Calculated properties

1. cubic perovskite BaTiO<sub>3</sub>: DFT (PBEsol) atomic volume 12.7 Å³/atom [experiment: volume 12.86 Å³/atom (diffraction)]
2. Mg<sub>4</sub>As<sub>2</sub>S [P3m1, trigonal]: DFT (PBEsol) atomic volume 26.8 Å³/atom
3. V<sub>2</sub>MoRu [Fm-3m, cubic], pressure: 6 GPa: WC atomic volume 13.3 Å³/atom
4. Ti<sub>2</sub>Fe<sub>4</sub>SnC [P4/mmm, tetragonal], pressure: 10 GPa: DFT (LDA) atomic volume 10.7 Å³/atom